Computed values

LaF (P42/m) by r²SCAN (remark: the magnetic order is undecided) → largest local moment 0.05 μ_B, saturation magnetic polarisation J$_s$ 0.03 T
FeNbO$_2$F$_4$ (P1) by r2SCAN+U+rVV10 → largest local moment 4.01 μ_B, saturation magnetic polarisation J$_s$ 0.00 T, magnetic energy difference ΔE = E$_{other}$ − E$_{FM}$ (lowest-energy other order) -11 meV per magnetic atom
Li$_5$Mn$_7$O$_{16}$ (Pnnm) by r2SCAN+U → largest local moment 3.36 μ_B, saturation magnetic polarisation J$_s$ 0.94 T, magnetic energy difference ΔE = E$_{other}$ − E$_{FM}$ (lowest-energy other order) 1 meV per magnetic atom
PdPt2Au (P4/mmm) by r²SCAN (remark: the magnetic order is undecided) → largest local moment 0.29 μ_B, saturation magnetic polarisation J$_s$ 0.14 T, magnitude of the spin polarisation of the Fermi-level density of states 36 %, magnetic energy difference ΔE = E$_{other}$ − E$_{FM}$ (lowest-energy other order) 1 meV per magnetic atom
Ru$_2$O$_2$(SO$_4$) (P2/c) by r2SCAN+rVV10 → largest local moment 1.29 μ_B, saturation magnetic polarisation J$_s$ 0.00 T
Ni$_3$Pd$_2$Cu (P4/mmm) by r²SCAN (remark: the magnetic order is undecided) → largest local moment 0.84 μ_B, saturation magnetic polarisation J$_s$ 0.40 T, magnitude of the spin polarisation of the Fermi-level density of states 64 %, magnetic energy difference ΔE = E$_{other}$ − E$_{FM}$ (lowest-energy other order) 1 meV per magnetic atom
SbSiTe4 (P-3) by r2SCAN+rVV10 (remark: the magnetic order is undecided) → largest local moment 0.35 μ_B, saturation magnetic polarisation J$_s$ 0.02 T, magnitude of the spin polarisation of the Fermi-level density of states 17 %, magnetic energy difference ΔE = E$_{other}$ − E$_{FM}$ (lowest-energy other order) 2 meV per magnetic atom
Mo$_3$Fe (Pm-3n) by GGA-PBEsol → largest local moment 1.74 μ_B, saturation magnetic polarisation J$_s$ 0.39 T, magnitude of the spin polarisation of the Fermi-level density of states 18 %, magnetic energy difference ΔE = E$_{other}$ − E$_{FM}$ (lowest-energy other order) 7 meV per magnetic atom
CuCoF$_3$ (P-1) by r2SCAN+U → largest local moment 2.64 μ_B, saturation magnetic polarisation J$_s$ 0.00 T, magnitude of the spin polarisation of the Fermi-level density of states 0.00 %
CoSnO4 (Pbcn) by r2SCAN+U → largest local moment 0.92 μ_B, saturation magnetic polarisation J$_s$ 0.00 T, magnetic energy difference ΔE = E$_{other}$ − E$_{FM}$ (lowest-energy other order) -5 meV per magnetic atom
Mn$_5$FeAl$_3$B$_6$ (Amm2) by r²SCAN → largest local moment 2.30 μ_B, saturation magnetic polarisation J$_s$ 0.00 T, magnitude of the spin polarisation of the Fermi-level density of states 0.00 %, magnetic energy difference ΔE = E$_{other}$ − E$_{FM}$ (lowest-energy other order) -111 meV per magnetic atom
Mn(SO$_4$)F (P-1) by r2SCAN+U → largest local moment 3.42 μ_B, saturation magnetic polarisation J$_s$ 0.54 T, magnetic energy difference ΔE = E$_{other}$ − E$_{FM}$ (lowest-energy other order) 1.7 meV per magnetic atom
bismuth chromite (BiCrO$_3$) (R3c) by r²SCAN → largest local moment 2.36 μ_B, saturation magnetic polarisation J$_s$ 0.00 T, magnetic energy difference ΔE = E$_{other}$ − E$_{FM}$ (lowest-energy other order) -24 meV per magnetic atom; vs measured: BiCrO3 (C2/c): saturation moment per atom = 0.01 μB (in a saturating field, approximate weak net moment of antiferromagnet, below 120 K); BiCrO3 (monoclinic distorted perovskite, C2/c): ordered moment = 2.55 μB (powder, for Cr, neutron diffraction)
LaMn$_6$Te$_8$ (Fm-3m) by r²SCAN (remark: the magnetic order is undecided) → largest local moment 4.50 μ_B, saturation magnetic polarisation J$_s$ 0.55 T, magnitude of the spin polarisation of the Fermi-level density of states 100 %, magnetic energy difference ΔE = E$_{other}$ − E$_{FM}$ (lowest-energy other order) -7 meV per magnetic atom
MnCoIrSi (F-43m) by r²SCAN → largest local moment 3.42 μ_B, saturation magnetic polarisation J$_s$ 1.18 T, magnitude of the spin polarisation of the Fermi-level density of states 100 %, magnetic energy difference ΔE = E$_{other}$ − E$_{FM}$ (lowest-energy other order) 206 meV per magnetic atom
trivanadium heptaoxide (V$_3$O$_7$) (C2/c) by r2SCAN+U (remark: the magnetic order is undecided) → largest local moment 0.71 μ_B, saturation magnetic polarisation J$_s$ 0.10 T, magnetic energy difference ΔE = E$_{other}$ − E$_{FM}$ (lowest-energy other order) 0.0 meV per magnetic atom
LaCo$_4$Ru (Cmmm) by r²SCAN → largest local moment 1.98 μ_B, saturation magnetic polarisation J$_s$ 1.01 T, magnitude of the spin polarisation of the Fermi-level density of states 56 %, magnetic energy difference ΔE = E$_{other}$ − E$_{FM}$ (lowest-energy other order) 44 meV per magnetic atom
Cu$_6$ThO$_8$ (Fm-3m) by r²SCAN → largest local moment 0.54 μ_B, saturation magnetic polarisation J$_s$ 0.00 T, magnetic energy difference ΔE = E$_{other}$ − E$_{FM}$ (lowest-energy other order) -73 meV per magnetic atom
AgCoF$_5$ (C2/c) by r2SCAN+U → largest local moment 3.05 μ_B, saturation magnetic polarisation J$_s$ 0.00 T, magnetic energy difference ΔE = E$_{other}$ − E$_{FM}$ (lowest-energy other order) -27 meV per magnetic atom
Cu$_2$ZnMn(AsO$_4$)$_2$ (Pmma) by r2SCAN+U → largest local moment 4.23 μ_B, saturation magnetic polarisation J$_s$ 0.00 T, magnetic energy difference ΔE = E$_{other}$ − E$_{FM}$ (lowest-energy other order) -9 meV per magnetic atom
monoclinic CaTiP2O6 (P21) by r2SCAN+U (remark: the magnetic order is undecided) → largest local moment 0.70 μ_B, magnetic energy difference ΔE = E$_{other}$ − E$_{FM}$ (lowest-energy other order) -1 meV per magnetic atom
orthorhombic ErFe3N4 (Cmc21) by r²SCAN (remark: 4f moments left out) → largest local moment 3.35 μ_B, saturation magnetic polarisation J$_s$ 0.00 T, magnetic energy difference ΔE = E$_{other}$ − E$_{FM}$ (lowest-energy other order) -657 meV per magnetic atom
BaFePdAs$_2$ (P3m1) by r²SCAN → largest local moment 3.15 μ_B, saturation magnetic polarisation J$_s$ 0.00 T, magnitude of the spin polarisation of the Fermi-level density of states 0.00 %, magnetic energy difference ΔE = E$_{other}$ − E$_{FM}$ (lowest-energy other order) -215 meV per magnetic atom
Pd$_3$Ge$_2$O$_5$ (Cm) by r²SCAN (remark: the magnetic order is undecided) → largest local moment 0.47 μ_B, saturation magnetic polarisation J$_s$ 0.08 T, magnitude of the spin polarisation of the Fermi-level density of states 44 %, magnetic energy difference ΔE = E$_{other}$ − E$_{FM}$ (lowest-energy other order) 0.0 meV per magnetic atom
MnIr$_4$Ge (P-3m1) by r²SCAN → largest local moment 3.53 μ_B, saturation magnetic polarisation J$_s$ 0.00 T, magnitude of the spin polarisation of the Fermi-level density of states 0.00 %, magnetic energy difference ΔE = E$_{other}$ − E$_{FM}$ (lowest-energy other order) -191 meV per magnetic atom
GdIn$_3$O$_6$ (P2$_1$/c) by r²SCAN (remark: the magnetic order is undecided) → largest local moment 6.87 μ_B, saturation magnetic polarisation J$_s$ 0.00 T, magnetic energy difference ΔE = E$_{other}$ − E$_{FM}$ (lowest-energy other order) 0.0 meV per magnetic atom
Y$_4$AgGa$_3$ (Imma) by r²SCAN (remark: the magnetic order is undecided) → largest local moment 0.11 μ_B, saturation magnetic polarisation J$_s$ 0.03 T, magnitude of the spin polarisation of the Fermi-level density of states 13 %, magnetic energy difference ΔE = E$_{other}$ − E$_{FM}$ (lowest-energy other order) 8 meV per magnetic atom
Sc$_3$Fe$_2$Si$_3$ (Cmcm) by r²SCAN → largest local moment 1.81 μ_B, saturation magnetic polarisation J$_s$ 0.00 T, magnitude of the spin polarisation of the Fermi-level density of states 0.00 %, magnetic energy difference ΔE = E$_{other}$ − E$_{FM}$ (lowest-energy other order) -85 meV per magnetic atom
ZrFe$_4$Si$_2$ (Pnnm) by r²SCAN → largest local moment 2.58 μ_B, saturation magnetic polarisation J$_s$ 1.15 T, magnitude of the spin polarisation of the Fermi-level density of states 4 %, magnetic energy difference ΔE = E$_{other}$ − E$_{FM}$ (lowest-energy other order) 4 meV per magnetic atom
CoTiN (P4/nmm) by r²SCAN (remark: the magnetic order is undecided) → largest local moment 1.88 μ_B, saturation magnetic polarisation J$_s$ 0.67 T, magnitude of the spin polarisation of the Fermi-level density of states 27 %, magnetic energy difference ΔE = E$_{other}$ − E$_{FM}$ (lowest-energy other order) 2.1 meV per magnetic atom
LaCo$_2$AlO$_5$ (P2$_1$/c) by r2SCAN+U (remark: the magnetic order is undecided) → largest local moment 2.62 μ_B, saturation magnetic polarisation J$_s$ 0.00 T, magnetic energy difference ΔE = E$_{other}$ − E$_{FM}$ (lowest-energy other order) -21 meV per magnetic atom
InRhVO$_6$ (Pc) by r²SCAN (remark: the magnetic order is undecided) → largest local moment 0.57 μ_B, saturation magnetic polarisation J$_s$ 0.12 T, magnitude of the spin polarisation of the Fermi-level density of states 95 %, magnetic energy difference ΔE = E$_{other}$ − E$_{FM}$ (lowest-energy other order) 0.0 meV per magnetic atom